* Ga2Al4N3Sb3 in P3m1, #156: rVV10 formation energy -0.35 eV per atom
* Pb2CGe in P3m1, #156: PET-OMat-S (machine-learned potential) elastic constant C44 17.73 GPa, Poisson's ratio (Hill average) 0.360, longitudinal speed of sound in a polycrystal 2.832 km/s, transverse speed of sound in a polycrystal 1.323 km/s, elastic Debye temperature 149.5 K
* barium gadolinium bismuth oxide (Ba2GdBiO6) in Fm-3m, #225: PBE+U net magnetic moment 0.70 μB per atom
* tin sulfide (SnS2), nanosheet: PBE mean electron effective mass 0.39 electron masses
* yttrium scandium gallium nitride (YSc2GaN4) in C2/m, #12, ε = -3.6% along [001], all other strain components zero: r2SCAN mean electron effective mass 0.27 electron masses
* Heusler Ni2MnIn: AM05 net magnetic moment 1.04 μB per atom [lab value: saturation moment per atom 1.1 μB]
* NbW3Se8 in Imm2, at 6 GPa: GFN1-xTB (tight binding) density of states within about 0.4 eV of the Fermi level 0.306 states/eV per atom
* intermetallic AgSn in R-3m, #166: LDA (remark: doubtful) mean Fermi velocity 12.81 10⁵ m/s
* SeO2 in P42/mnm: PBE volume 12.1 Å³ per atom [lab value: SeO2 (P42/mbc): volume 14.58 Å³/atom (139 K, diffraction)]
* iron silver fluoride (Fe5AgF12) in Cmmm, #65: PBE+U net magnetic moment 0.28 μB per atom
* ZrSi3O8 in Cmmm, #65: LDA density 4.760 g/cm³, mean distance to the nearest neighbour 1.800 Å, lattice constant a 5.967 Å, lattice constant b 6.244 Å, lattice constant c 5.683 Å, mean distance from the Si site to its 6 nearest neighbours 1.805 Å
* In2GeSiO7 in Cm, #8, -1% isotropic strain within the (001) plane: SevenNet-0 (machine-learned potential) energy relative to the unstrained cell 1.297 meV/atom, mean in-plane stress, positive in tension -1.601 GPa
* vanadium selenide (V3Se4) in C2/m, #12: PBEsol density of states within about 0.2 eV of the Fermi level 0.541 states/eV per atom, spin polarisation near the Fermi level 11.23 %, largest spin moment on one atom 1.600 μB
* ordered ZnS0.5Te0.5 in P-4m2, #115: PET-OMAD-S (machine-learned potential) volume 23.4 Å³ per atom
* SrAu2S4 in I41/a: LDA calculated smallest direct gap 0.954 eV
* ordered SnS1.5Se0.5 in Cm, #8, chemically ordered, Cm: PET-OMAD-S+D3(BJ) (machine-learned potential) volume 21.7 Å³ per atom
* ordered Mg0.5Zn0.5O in P-3m1, #164, +1.2% strain applied along the [11-20] axis: LDA hole mass (harmonic mean over directions) 1.211 m_e
* Ge4SSeTe2 in C2/m, #12: LDA formation energy -0.16 eV per atom
* TiZr3O8 in P2/m: MACE-MPA-0 (machine-learned potential) volume 12.7 Å³ per atom
* WSeTe, sheet, +2.4% biaxial strain in its plane: PBE lowest optical phonon at the zone centre (negative if imaginary) 134.2 cm⁻¹
* Hg4S2SeTe in P3m1, P3m1 order with 10% unlike pairs: PBE (remark: doubtful: it includes the strain energy of another functional's geometry) formation energy -0.16 eV per atom
* WMoN2 in P-6m2, +2% biaxial strain in the (0001) plane: PBE (remark: without LO-TO splitting) highest zone-center phonon frequency 492 cm⁻¹
* CsSnF3 in Pm-3m: LAK volume 21.7 Å³ per atom [lab value: CsSnF3 (P21/c): volume 22.72 Å³/atom (296 K, diffraction)]
* silver chromium hafnium sulfide (AgCrHfS4) in P2/m, #10, -0.8% strain applied along the [100] axis: HSE03 net magnetic moment 0.43 μB per atom